Simulation summary

HSE06 gives AgAlTe2 (P41212) a computed Eg of 2.12 eV. Measurements on AgAlTe2 (I-42d) find a band gap of 2.27 eV. r2SCANh predicts that LuTaO3(TeO3) (Pna21) has a computed Eg of 4.10 eV. HSE06 predicts that Cu2N2IBr (Pmn21) has a computed Eg of 2.80 eV. r2SCAN predicts that BiAlF6 (R-3) has a computed Eg of 6.11 eV. DD-r2SCANH with spin-orbit coupling predicts that Mg5SeS4 (R-3m) has a computed Eg of 3.65 eV. r2SCAN+U gives Na5Al3Cr2O10 (C2/m) a computed Eg of 3.99 eV. PBE predicts that TiSe2 (P-3m1) (no spin) has a computed Eg of 0.00 eV. In experiments on TiSe2 (1T, normal state (1x1x1), P-3m1), the band gap is 0.08 eV (300 K, ARPES). HSE06 predicts that CdSO4 (I41/amd) has a computed Eg of 5.44 eV.